1. gadolinium nickel oxide GdNi2O4 (Fd-3m, no. 227): r2SCAN+U volume 11.9 Å^3/atom
2. calcium bismuth telluride CaBi2Te4 (R-3m, no. 166): DFT-HSE06 volume 35.9 Å^3/atom
3. Na-Mg-Sn compound NaMgSn (Imm2, no. 44): DFT-r2SCAN volume 26.5 Å^3/atom
4. yttrium zirconium nitride Y2ZrN3 (P-3m1, no. 164): DFT-r2SCAN volume 13.6 Å^3/atom
5. double perovskite Sr2YTaO6: DFT-r2SCAN volume 14.1 Å^3/atom [experimental value: volume 14.04 Å³/atom (293 K, diffraction)]
6. barium lanthanum gallium oxide BaLaGaO4 (Cmc21, no. 36): DFT-HSE06 volume 14.5 Å^3/atom [experimental value: BaLaGaO4 (P212121): volume 15.42 Å³/atom (diffraction)]
7. Ti-Mo-Co compound Ti4MoCo3 (P4/mmm, no. 123): DFT-r2SCAN volume 13.8 Å^3/atom
8. thallium titanium oxide Tl2TiO3 (Pnma, no. 62): r2SCAN+rVV10 volume 18.6 Å^3/atom
9. Sr2Co(SeO3)3 (P-1): r2SCAN+U volume 15.2 Å^3/atom
10. bismuth telluride BiTe (P-3m1, no. 164): rev-vdW-DF2 volume 34.9 Å^3/atom [experimental value: volume 33.94 Å³/atom (diffraction)]
11. Th3P2N2 (R-3m, no. 166): rev-vdW-DF2 volume 21.3 Å^3/atom
12. Ca3AsP2 (P-62m): r2SCAN+rVV10 volume 24.6 Å^3/atom
13. Na2AlSn(PO4)3 (Cc, no. 9): PBE0 volume 12.2 Å^3/atom
14. Pr3Mg4Tl4 (Immm): DFT-r2SCAN volume 26.6 Å^3/atom
15. La3Te2S (P-3m1, no. 164): r2SCAN+rVV10 volume 30.7 Å^3/atom
16. silver tin tungsten sulfide Ag6SnWS8 (F-43m, no. 216): DFT-r2SCAN volume 25.4 Å^3/atom
17. tantalum aluminum carbide Ta5Al3C (P63/mcm, no. 193): DFT-r2SCAN volume 15.4 Å^3/atom
18. Cu2CdSiS4 (I-42m, no. 121): DFT-r2SCAN volume 19.1 Å^3/atom [experimental value: Cu2CdSiS4 (Pmn21): volume 19.24 Å³/atom (diffraction)]
19. Na3Cu2FeO6 (C2/m): r2SCAN+U volume 10.2 Å^3/atom
20. stannite CuZn2GaSe4 (I-42m, no. 121): r2SCAN+rVV10 volume 22.0 Å^3/atom
21. geikielite (MgTiO3): PBE0 volume 10.2 Å^3/atom [experimental value: volume 10.25 Å³/atom (diffraction)]
22. magnesium vanadium oxide Mg4V2O9 (P-3c1, no. 165): r2SCAN+U volume 9.9 Å^3/atom
23. ZrTaC2 (P4/mmm): DFT-r2SCAN volume 12.0 Å^3/atom
24. Nb-Mo compound NbMo4 (C2/m, no. 12): DFT-r2SCAN volume 16.0 Å^3/atom
25. Sm-Mg-Tl compound SmMgTl (P-62m, no. 189): DFT-r2SCAN volume 26.3 Å^3/atom [experimental value: volume 25.92 Å³/atom (diffraction)]
26. calcium bismuth selenide CaBi2Se4 (R-3m, no. 166): r2SCAN+rVV10 volume 28.3 Å^3/atom
27. lanthanum indium sulfide LaInS3 (Pnma, no. 62): r2SCAN+rVV10 volume 21.9 Å^3/atom
28. stannite-type Ag2ZnSnS4: DFT-r2SCAN volume 22.9 Å^3/atom
29. lithium beryllium gallium telluride LiBe2GaTe4 (I-42m, no. 121): DFT-r2SCAN volume 25.8 Å^3/atom
30. strontium aluminum oxide SrAl2O4 (P21, no. 4): HSEsol volume 13.4 Å^3/atom [experimental value: volume 13.71 Å³/atom (diffraction)]
31. Cd-Sn-Bi compound CdSnBi2 (I-42d, no. 122): r2SCAN+rVV10 volume 37.5 Å^3/atom
32. La-Co-In compound La7Co2In3 (Cmmm, no. 65): r2SCAN+rVV10 volume 29.4 Å^3/atom